Calculations on YMg3AsP2 (R3m) with r2SCAN+rVV10 yield a computed smallest valence-to-conduction band separation at the same k-point of 2.11 eV.

Calculations on SrCrTiO6 (P-1, triclinic) with DFT (r2SCAN) yield a computed smallest valence-to-conduction band separation at the same k-point of 2.25 eV.

With hybrid DFT (HSE06), we obtain for ordered PrB2O4I0.5Cl0.5 (P-1, triclinic) (remark: 4f levels left out) a computed smallest valence-to-conduction band separation at the same k-point of 3.88 eV.

With hybrid DFT (HSE06), we obtain for Ca2NI (R-3m) a computed smallest valence-to-conduction band separation at the same k-point of 3.46 eV.

Calculations on TiSi2N4 (Pnma) with DFT (r2SCAN) yield a computed smallest valence-to-conduction band separation at the same k-point of 1.79 eV.

With hybrid DFT (HSE06), we obtain for MnTiN2 (P63mc, hexagonal) a computed smallest valence-to-conduction band separation at the same k-point of 1.65 eV.

With hybrid DFT (HSE06), we obtain for ordered In0.5Al0.5SiS3 (P1, triclinic) a computed smallest valence-to-conduction band separation at the same k-point of 3.93 eV.

With r2SCAN+U, we obtain for FeSi2O6 (C2, monoclinic) a computed smallest valence-to-conduction band separation at the same k-point of 0.52 eV.

With HSEsol, we obtain for ordered Ba0.5Sr0.5Hf0.5Ti0.5O3 (F-43m, cubic) a computed smallest valence-to-conduction band separation at the same k-point of 4.08 eV, a computed Eg^SOC of 4.05 eV, a ρ of 7.06 g/cm3 and an energy relative to competing phases of 30 meV atom⁻¹.

Calculations on Cd8Os3Nb5O28 (R-3m, rhombohedral) with DFT (r2SCAN) yield a computed smallest valence-to-conduction band separation at the same k-point of 0.91 eV.

Calculations on zinc-blende MgSe (F-43m, cubic) with hybrid DFT (HSE06) yield a computed smallest valence-to-conduction band separation at the same k-point of 3.62 eV. Experimentally, MgSe (F-43m) has a band gap of 4.0 eV (zincblende).

With r2SCAN0, we obtain for Li2MgCl4 (Imma) a computed smallest valence-to-conduction band separation at the same k-point of 8.11 eV, a ρ of 2.14 g/cm3 and an energy relative to competing phases of -4 meV atom⁻¹.

Calculations on Si2CO6 (P42/mnm, tetragonal) with r2SCAN+rVV10 yield a computed smallest valence-to-conduction band separation at the same k-point of 6.21 eV.

Calculations on CrTeI (I41md, tetragonal) with hybrid DFT (HSE06) yield a computed smallest valence-to-conduction band separation at the same k-point of 1.39 eV.

With r2SCAN+rVV10, we obtain for Er(OH)Se (Pnma, orthorhombic) (remark: 4f levels left out) a computed smallest valence-to-conduction band separation at the same k-point of 3.25 eV.

Calculations on Cs3RbPb2SnSi (Cc) with hybrid DFT (HSE06) yield a computed smallest valence-to-conduction band separation at the same k-point of 1.29 eV.

Calculations on TiNb2O4 (P1, triclinic) with r2SCAN+U yield a computed smallest valence-to-conduction band separation at the same k-point of 0.82 eV.

Calculations on NiO (P63/mmc, hexagonal) with r2SCAN+U yield a computed smallest valence-to-conduction band separation at the same k-point of 3.36 eV. Measurements on NiO (R-3m) find a band gap of 4.0 eV (powder, O K-edge x-ray emission and absorption).

With r2SCAN+U, we obtain for Na2CrTcO6 (P21/c, monoclinic) a computed smallest valence-to-conduction band separation at the same k-point of 0.75 eV.

With hybrid DFT (HSE06), we obtain for monoclinic N2O4 a computed smallest valence-to-conduction band separation at the same k-point of 4.25 eV.

With hybrid DFT (HSE06), we obtain for BaIrO5 (P-1, triclinic) a computed smallest valence-to-conduction band separation at the same k-point of 1.49 eV.

With hybrid DFT (HSE06), we obtain for Hg2ZnSe2Br2 (C2, monoclinic) a computed smallest valence-to-conduction band separation at the same k-point of 2.25 eV and a computed Eg^SOC of 2.22 eV.

Calculations on MgCO3·5H2O (P-1, triclinic) with r2SCAN+rVV10 yield a computed smallest valence-to-conduction band separation at the same k-point of 5.29 eV.

With hybrid DFT (HSE06), we obtain for LiYMo3O8 (P3m1, trigonal) a computed smallest valence-to-conduction band separation at the same k-point of 2.48 eV.

Calculations on LaYGa2O6 (C2/c, monoclinic) with r2SCAN+rVV10 yield a computed smallest valence-to-conduction band separation at the same k-point of 4.44 eV.

With hybrid DFT (HSE06), we obtain for LiZn2ScS4 (P3m1, trigonal) a computed smallest valence-to-conduction band separation at the same k-point of 2.65 eV.

With r2SCAN+U, we obtain for CaNiO2 (Fd-3m) a computed smallest valence-to-conduction band separation at the same k-point of 4.25 eV.

Calculations on ZnMoO3 (R-3c, rhombohedral) with r2SCAN+U yield a computed smallest valence-to-conduction band separation at the same k-point of 0.60 eV.

With hybrid DFT (HSE06), we obtain for wurtzite LiF a computed smallest valence-to-conduction band separation at the same k-point of 10.02 eV. In the lab, LiF (Fm-3m) shows an optical gap of 12.6 eV (lowest exciton).

With r2SCANh, we obtain for monoclinic GaAlO3 (C2/m) a computed smallest valence-to-conduction band separation at the same k-point of 5.08 eV, a ρ of 4.93 g/cm3 and an energy relative to competing phases of 3 meV atom⁻¹. As measured, GaAlO3 (alloy, R-3c) has a band gap of 6.45 eV (film, XPS energy-loss onset).

Calculations on LiMnP (Pbam, orthorhombic) with hybrid DFT (HSE06) yield a computed smallest valence-to-conduction band separation at the same k-point of 1.24 eV.

Calculations on V2O5 (P4/n) with hybrid DFT (HSE06) yield a computed smallest valence-to-conduction band separation at the same k-point of 2.42 eV. Experimentally, V2O5 (Pmmn) has a smallest direct gap of 2.3 eV (powder, diffuse reflectance).